* PbCo2CO (Fmmm): DFT (PBE) volume 16 Å³ per atom
* NbW2Al (Fm-3m): SevenNet-l3i5 (machine-learned potential) shear modulus (Hill average) 70.41 GPa, Young's modulus (Hill average) 194.9 GPa, elastic constant C11 326.2 GPa, elastic constant C12 256.7 GPa, elastic constant C44 112.6 GPa, Poisson's ratio (Hill average) 0.384
* MnTe (P63/mmc), -1% biaxial strain in the (0001) plane: DFT (PBE) net magnetic moment 0.0 μB per atom
* LiCuH2 (P4/mmm): optB88-vdW (remark: without LO-TO splitting) highest zone-center phonon frequency 943 cm⁻¹
* CdZnSe2 (P-3m1), fixed CdZnTe2 cell: rev-vdW-DF2 (remark: without LO-TO splitting) highest zone-center phonon frequency 184 cm⁻¹
* lambda-manganese(IV) oxide: LDA+U largest spin moment on one atom 2.798 μB [expt.: MnO2 (P42/mnm): ordered moment = 2.34 μB (for Mn)]
* TaWC2 (R-3m), -1.2% uniaxial strain parallel to [1-100]: MACE-MPA-0 (machine-learned potential) volume 11 Å³ per atom
* Sn2GeSeTe2 (P-3m1): PET-MAD-S 1.6 (machine-learned potential) shear modulus (Hill average) 26.00 GPa, Young's modulus (Hill average) 64.93 GPa, elastic constant C11 77.63 GPa, elastic constant C12 19.90 GPa, elastic constant C13 32.38 GPa, elastic constant C33 62.84 GPa
* Cu3Te2 (P4mm): RPBE density of states within about 0.2 eV of the Fermi level 0.386 states/eV per atom
* Mg2SO (P4/mmm), -0.5% biaxial strain in the (001) plane: BLYP calculated smallest direct gap 3.006 eV
* AuAgSc2 (Fm-3m): DFT (PBEsol) (remark: without LO-TO splitting) highest zone-center phonon frequency 217 cm⁻¹
* Pt2Pd2GeSi3 (Pm): DFT (PBEsol) volume 15 Å³ per atom
* CdHg4Te5 (Imm2): Stillinger-Weber (force field) volume 34 Å³ per atom
* Cd2Zn3Se4Te (Imm2), (001) biaxial strain, ε = +3%: r²SCAN+D4 mean electron effective mass 0.11 electron masses
* tetragonal CaTiO3 (I4/mcm), +2.4% biaxial strain in the (001) plane: DFT (PBEsol) volume 11 Å³ per atom [expt.: unstrained CaTiO3 (I4/mcm): volume = 11.76 Å³/atom (298 K, diffraction)]
* rhodochrosite (manganous carbonate) (R-3c), -3% (0001) biaxial strain, out-of-plane dimension fixed: DFT (PBE) net magnetic moment 0.0 μB per atom